C6H7NO2S (Pc): calculated and measured properties

Volume
- calculated, r2SCAN+rVV10: 9.55 Å³/atom
- experiment: 10.37 Å³/atom (295 K, diffraction)